At the LDA level, Al1 In1 N2 (space group R-3m, No. 166) shows a directional harmonic mean hole mass ⟨1/mh*⟩⁻¹ of 0.669 m_e.
According to LDA, rock-salt CsF (space group Fm-3m) (remark: without LO-TO splitting) has an ω_max(Γ) of 139 cm-1. Measurements on CsF (Fm-3m) find a highest zone-centre phonon of 127 cm⁻¹ (film, far-infrared transmission).
According to PBEsol, B4 Mg1 Ti1 (space group Pmmm, No. 47) has a polycrystalline longitudinal sound velocity of 11.27 km/s, a vt (polycrystal) of 7.284 km/s and a ΘD (elastic) of 1151 K.
At the PBEsol level, Cl2 Hf1 (space group Fm-3m, No. 225) shows an enthalpy of formation of -0.9 eV atom⁻¹.
According to PBEsol, β1-Cu3Al (space group Fm-3m, No. 225) (at 10 GPa) has a cell volume per atom of 11 Å³ per atom.
According to PBEsol, C4 Nb1 Ta3 (space group Cmmm, No. 65) has a ρ(300 K) of 18 micro-ohm cm.
According to RPBE, rock-salt ScS (space group Fm-3m, No. 225) (+1% biaxial strain parallel to (111)) has a basal-plane ρλ of 9.077 10⁻¹⁶ Ω m², an out-of-plane (c-axis) ρλ product of 9.132 10⁻¹⁶ Ω m², an energy relative to the unstrained structure of 1.428 meV/atom and a half-trace of the in-plane stress tensor (compression negative) of 1.305 GPa.
According to PET-OMat-S+D3(BJ) (machine-learned potential), I1 P1 Sr2 (space group R-3m, No. 166) has a directionally averaged lattice thermal conductivity κL at room temperature of 2.414 W/(m·K), a lattice thermal conductivity perpendicular to the c axis at room temperature of 2.731 W/(m·K), a lattice contribution to the c-axis thermal conductivity at room temperature of 1.782 W/(m·K) and an average lattice thermal conductivity of the isotopically pure crystal at room temperature of 2.419 W/(m·K).
According to optB86b-vdW, Os (space group P63/mmc, No. 194) (+1.6% biaxial strain parallel to (0001)) has a cell volume per atom of 14 Å³ per atom. Measurements on unstrained Os (P63/mmc) find a volume of 13.98 Å³/atom (diffraction).
At the PBE level, Cs2AgSbCl6 double perovskite (space group Fm-3m, No. 225) (at 4 GPa) shows a directional harmonic mean hole mass ⟨1/mh*⟩⁻¹ of 0.336 m_e.
According to PBEsol, CaCu5 (space group P6/mmm) has a density of states within about 0.2 eV of the Fermi energy of 0.434 states/eV per atom, a Drude ħω_p (rms average over x, y and z) of 6.524 eV, a bare in-plane plasma frequency ωp,ab of 5.682 eV, a c-axis Drude plasma frequency of 7.944 eV, a ⟨ρλ⟩ (orientational average) of 9.278 10⁻¹⁶ Ω m² and a basal-plane ρλ of 11.45 10⁻¹⁶ Ω m².
At the r2SCAN level, Al1 In2 Sb3 (space group P3m1, No. 156) shows a calculated bandgap of 0.5 eV.
According to PBEsol, half-Heusler LiCdP (space group F-43m, No. 216) has a calculated minimum direct band gap of 0.633 eV. Measurements on it find a band gap of 1.3 eV (half-Heusler).
According to r2SCAN, K (space group Im-3m, No. 229) (-2% uniaxial deformation along [110]) has an electron-phonon coupling strength λ of 0.104 and an electronic mean free path at room temperature of 64.75 nm. In experiments on unstrained K (Im-3m), the electron–phonon coupling constant is 0.11 (point-contact (transport-like) lambda, free-electron model, point-contact spectroscopy).
At the PET-OMAD-S (machine-learned potential) level, HfZr2NbN4 (space group P-6m2) shows an elastic tensor component C44 of 132.6 GPa, a Poisson's ratio (Voigt–Reuss–Hill average) of 0.261, a polycrystalline longitudinal sound velocity of 6.835 km/s, a vt (polycrystal) of 3.887 km/s and a ΘD (elastic) of 573.6 K.
According to CHGNet 0.3.0 (machine-learned potential), antifluorite Na2Se (space group Fm-3m, No. 225) has a cell volume per atom of 27 Å³ per atom. When Na2Se (Fm-3m) is measured, the volume is 26.31 Å³/atom (diffraction).
According to HSE06@PBE, rock-salt PbSe (space group Fm-3m) has a calculated bandgap of 0.6 eV. In experiments on it, the band gap is 0.28 eV (300 K).
At the PET-OMat-S (machine-learned potential) level, Ni1 Pd1 Si4 (space group R-3m, No. 166) (remark: without LO-TO splitting) shows an ω_max(Γ) of 336 cm-1.
According to PBEsol, Ge3 O8 Si1 (space group Immm, No. 71) has a bulk modulus K of 245 GPa.
At the GW (G0W0 from PBE) level, Cl1 Cu1 (space group F-43m, No. 216) (using the CuBr cell parameters) shows a calculated bandgap of 1.3 eV. Measurements on unstrained Cl1 Cu1 (F-43m) find a band gap of 3.39 eV (2 K).
At the PBEsol level, Cd1 O4 S1 (space group I-4, No. 82) shows a VRH shear modulus G of 3.64 GPa, a VRH-averaged elastic modulus E of 9.92 GPa, an elastic tensor component C11 of 19.48 GPa, an elastic tensor component C12 of 5.98 GPa and an elastic tensor component C13 of 11.31 GPa.
According to PET-OMat-S (machine-learned potential), C1 Mo1 N2 Ti2 (space group I4mm, No. 107) has a VRH shear modulus G of 144.2 GPa, a VRH-averaged elastic modulus E of 367.9 GPa, an elastic tensor component C11 of 489.1 GPa, an elastic tensor component C12 of 233.4 GPa, an elastic tensor component C13 of 136.4 GPa and an elastic tensor component C33 of 481.4 GPa.
According to PET-OMAD-S (machine-learned potential), CsCl-type IrAl (remark: without LO-TO splitting) has an ω_max(Γ) of 286 cm-1.
At the WC level, B2 CoAl (space group Pm-3m) (-1.5% biaxial strain in the (001) plane) shows a calculated bandgap of 0.0 eV. As measured, unstrained CoAl (Pm-3m) has a band gap of 0 eV (metallic, no gap).
According to r2SCAN, Si1 Ta2 (space group I4/mcm, No. 140) has a density of states within about 0.2 eV of the Fermi energy of 0.499 states/eV per atom.
According to PBEsol, Al1 Li1 Si1 (space group F-43m, No. 216) (+2% biaxial strain parallel to (110)) has an energy relative to the unstrained structure of 6.293 meV/atom and a half-trace of the in-plane stress tensor (compression negative) of 2.874 GPa.
At the MEAM (force field) level, hcp Y (space group P63/mmc) (+1.5% biaxial strain in the (0001) plane) shows a frequency of the lowest Γ-point optical mode (negative values denote imaginary frequencies) of 99.28 cm-1.
According to PBEsol, Ga2 P1 Sb1 (space group R-3m, No. 166) has a density of 6.162 g/cm^3, an average nearest-neighbor distance of 2.623 Å, a unit cell dimension a of 3.673 Å, a c-axis lattice parameter of 20.22 Å and an average of the 6 shortest interatomic distances from the Ga site of 2.720 Å.
According to LDA, half-Heusler MgNiBi (space group F-43m, No. 216) has an enthalpy of formation of -0.2 eV atom⁻¹.
According to AM05, B4 ZnO (+1% biaxial strain parallel to (0001)) has a directional harmonic mean hole mass ⟨1/mh*⟩⁻¹ of 0.434 m_e, an energy relative to the unstrained structure of 1.342 meV/atom and a half-trace of the in-plane stress tensor (compression negative) of 2.096 GPa. As measured, unstrained ZnO (P63mc) has a hole mass of 0.59 m_e (overall value).
At the PBEsol level, CuAl2 (space group P-3m1) (on the lattice of NiAl2) (remark: doubtful) shows an average Fermi velocity of 9.235 10⁵ m/s.
At the PBEsol level, rock-salt LiF shows a cell volume per atom of 8 Å³ per atom. In the lab, it shows a volume of 8.17 Å³/atom (diffraction).